Formula	Space group	System	Functional	Mean atomic volume [Å3/atom]	lab value
inverse spinel Mg2SnO4	#74	-	rigid-ion Morse (force field)	11.6	-
NiCu	#166	-	HSE06	11.5	-
GaAl2PAs2	#44	-	LDA	21.6	-
Zn3CdS4	#38	-	HISS+SOC	21.9	-
Sn2GeSi	Pmm2	+1.5% biaxial strain in the (001) plane	PBEsol	28.1	-
K2Mg2SbBi	#99	-	r²SCAN	32.7	-
TiVW2N4	#38	-	HSE06	9.4	-
BaMg2Sb2	#139	-	HSE06	30.8	BaMg2Sb2 (P-3m1): volume = 31.92 Å³/atom (diffraction)